Simulation summary

Mn2ReFeB4 [Pm] | HSE06 | magnetic moment 1.10 Bohr magnetons per atom
ordered CaC2N2Se0.5S1.5 [P1] | PBEsol | static dielectric constant κ 8.3
Sr6ZrO8 [Fm-3m] | PBEsol | heat of formation -3.01 eV/atom
La4N2O3 [C2/m] | PET-OMat-S+D3(BJ) (machine-learned potential) (remark: without LO-TO splitting) | maximum zone-center phonon frequency (no LO-TO splitting) 578 cm-1
ordered ZnSe0.5Te0.5 [P-4m2] | PBEsol | calculated band gap 0.91 eV [observed: ZnSe0.5Te0.5 (alloy, F-43m): band gap = 2.3 eV]
TaW2ReP4 [C2] | HSE06 | density of states N(E) averaged over approximately E_F ± 0.2 eV 0.321 states/eV per atom
RbO2Cl [Cmcm], (001) biaxial strain, ε = +1% | LDA (remark: without LO-TO splitting) | maximum zone-center phonon frequency (no LO-TO splitting) 809 cm-1
RbAu3Te2 [P-3m1] | PBEsol+D3(BJ) (remark: doubtful: it relaxed to a cell whose proportions differ from the given one's by over 8%) | heat of formation -0.19 eV/atom
Al2Si2AsP [Cm] | AM05 | directionally averaged hole effective mass (harmonic mean) 0.267 m₀ | mixing energy relative to AlSiP and AlSiAs in the P3m1 structure 1.318 meV per atom
Nb4AlC2As [P-6m2] | PBEsol | electron-phonon resistivity at 300 K 20.9 uOhm cm
Ni3PdTl8 [Pm-3m] | PBEsol | bulk modulus B_0 69 GPa
ordered Mg0.5Cd0.5Te [P-4m2] | PBEsol | calculated minimum direct energy gap 1.411 eV
Ga2Al3P2Bi3 [R3m] | r²SCAN | atomic volume 27.0 Å³ per atom
VNb2CN2 [I4/mmm] | r²SCAN | atomic volume 10.4 Å³ per atom
CoZnSn2O6 [R3] | HISS | maximum atom-resolved spin moment 2.714 μB
Al4NP2As [Pm] | PET-MAD-S 1.6 (machine-learned potential) | atomic volume 18.1 Å³ per atom
CuAlCl4 [I-4] | r²SCAN | calculated minimum direct energy gap 3.283 eV [observed: CuAlCl4 (P-42c): optical gap = 4.39 eV (powder, diffuse reflectance)]
ordered Cd0.5Zn0.5Se0.5Te0.5 [R3m], (10-10) biaxial strain, ε = -0.8% | Stillinger-Weber (force field) | atomic volume 27.8 Å³ per atom
Al2Se5 [I4/m] | r²SCAN (remark: without LO-TO splitting) | maximum zone-center phonon frequency (no LO-TO splitting) 417 cm-1
ScZrTaO6 [P4_2nm], (001) biaxial strain, ε_∥ = +2.4%, ε_⊥ = 0 | r²SCAN | calculated band gap 3.68 eV
MgZnGa [P6_3/mmc] | HSEsol | atomic volume 17.4 Å³ per atom
trigonal Se, uniaxially strained by -0.75% along [1-100] | optB88-vdW (remark: doubtful: it relaxed to a cell whose proportions differ from the given one's by over 8%) | lowest zone-centre optic mode frequency (negative when imaginary) 115.3 cm-1
Ta7W [Cmmm] | r²SCAN (remark: without LO-TO splitting) | maximum zone-center phonon frequency (no LO-TO splitting) 176 cm-1
Mn3ZnC [Pm-3m], (110) biaxial strain, ε = -1.2% | BLYP | density of states N(E) averaged over approximately E_F ± 0.2 eV 0.598 states/eV per atom | spin polarization around the Fermi energy -61.35 % | maximum atom-resolved spin moment 2.465 μB [observed: unstrained Mn3ZnC (Pm-3m): ordered moment = 1.3 μB (powder, for Mn, 295 K, neutron diffraction)]
Na2AcYS4 [P2/m], external pressure of 3 GPa | PBEsol | lowest zone-centre optic mode frequency (negative when imaginary) 59.54 cm-1
Pb4SnS5 [R-3m] | PBEsol | lowest zone-centre optic mode frequency (negative when imaginary) 33.44 cm-1
Heusler LiIrGa2 | LDA | atomic volume 13.3 Å³ per atom [observed: volume = 13.53 Å³/atom (diffraction)]
LiZrRhPb [F-43m] | PBEsol | static dielectric constant κ 30.8
Hf2Ti2Al3 [P6/mmm] | WC | atomic volume 17.3 Å³ per atom
CuSnO3 [Pnma] | SevenNet-l3i5 (machine-learned potential) | atomic volume 11.3 Å³ per atom
AgScO2 [P6_3/mmc] | PBEsol | largest normal-mode wavenumber at the simulation cell's Brillouin-zone center 671.8 cm-1
Sc6O [P-31m], uniaxially strained by -3% along [0001] | r²SCAN (remark: without LO-TO splitting) | maximum zone-center phonon frequency (no LO-TO splitting) 369 cm-1